{"formula": "In2TeSe", "sg": "P3m1", "xc": "rev-vdW-DF2", "bulk modulus B_0 [GPa]": 24}
{"formula": "Ni3ZrSi2", "sg": "C2/m", "xc": "HISS", "calculated VBM–CBM gap [eV]": 0.00}
{"formula": "RuNiCo2Mo4", "sg": "Pmm2", "xc": "DFT (PBEsol)", "calculated VBM–CBM gap [eV]": 0.00}
{"formula": "Rh3HfB", "sg": "Pm-3m", "xc": "DFT (PBEsol)", "mass density [g/cm3]": 12.22, "mean nearest-neighbor separation [Å]": 2.206, "lattice constant a [Å]": 4.075, "⟨d_NN⟩ (Hf site, 12-fold coordination) [Å]": 2.882}
{"formula": "AsNO", "sg": "I2_12_12_1", "xc": "SevenNet-l3i5 (machine-learned potential)", "bulk modulus B_0 [GPa]": 40}
{"formula": "Y4Co3Zn", "sg": "Pmm2", "xc": "r2SCAN meta-GGA", "remark": "doubtful: it relaxed to a cell whose proportions differ from the given one's by over 8%", "near-Fermi-level density of states (DOS, window half-width ≈ 0.2 eV) [states/eV per atom]": 0.691, "spin polarization around the Fermi energy [%]": -24.73, "maximum local spin moment [μB]": 1.585}
{"formula": "V2TaC2", "sg": "Immm", "case": "fixed ZrV2C2 cell", "xc": "r2SCAN+rVV10", "near-Fermi-level density of states (DOS, window half-width ≈ 0.2 eV) [states/eV per atom]": 0.456}
{"formula": "AlIn4P2Sb3", "sg": "Imm2", "xc": "SOGGA", "remark": "without LO-TO splitting", "highest-frequency Γ mode without LO–TO splitting [cm⁻¹]": 341}
{"formula": "3R graphite (carbon)", "experiment": "volume 8.74 Å³/atom (diffraction)", "xc": "SCAN+rVV10", "cell volume per atom [A^3/atom]": 8.7}
{"formula": "6R-tantalum disulfide", "case": "ε_[1-100] = -1.6%, uniaxial", "xc": "r2SCAN+D3(BJ)", "near-Fermi-level density of states (DOS, window half-width ≈ 0.2 eV) [states/eV per atom]": 0.548, "E_strain [meV/atom]": 2.983, "axial stress under uniaxial loading (tensile positive) [GPa]": -3.072}
{"formula": "c-zirconia", "xc": "SevenNet-0 (machine-learned potential)", "ΔE (vs. Pca21 phase) [meV/atom]": 43.09}
{"formula": "CuAu", "sg": "Pm-3m", "case": "(001)-plane biaxial strain: -1.2%", "xc": "HSE06 hybrid DFT", "calculated VBM–CBM gap [eV]": 0.00}
{"formula": "Th3P4-type U3Sb4", "case": "(111)-plane biaxial strain: +2.4%", "experiment": "unstrained U3Sb4 (Th3P4 type, I-43d): ordered moment 1.72 μB (for U, U1-4 sites, net moment along [001])", "xc": "DFT (PBEsol)", "maximum local spin moment [μB]": 1.878, "E_strain [meV/atom]": 12.54, "average in-plane stress (tensile positive) [GPa]": 3.187}
{"formula": "KHI2", "sg": "R-3m", "xc": "HISS", "Debye temperature from elastic constants [K]": 64.98}
{"formula": "AlAu2Cu5", "sg": "I4/mmm", "xc": "DFT (PBEsol)", "lowest Γ-point phonon frequency excluding acoustic modes (imaginary reported as negative) [cm⁻¹]": 62.94}
{"formula": "PNO", "sg": "Cc", "experiment": "PNO (cristobalite-type, I-42d): bulk modulus 83 GPa (298 K, nonhydrostatic compression, Birch-Murnaghan fit spanning a subtle transition at 12-20 GPa, synchrotron X-ray diffraction)", "xc": "HSE06 hybrid DFT", "bulk modulus B_0 [GPa]": 55}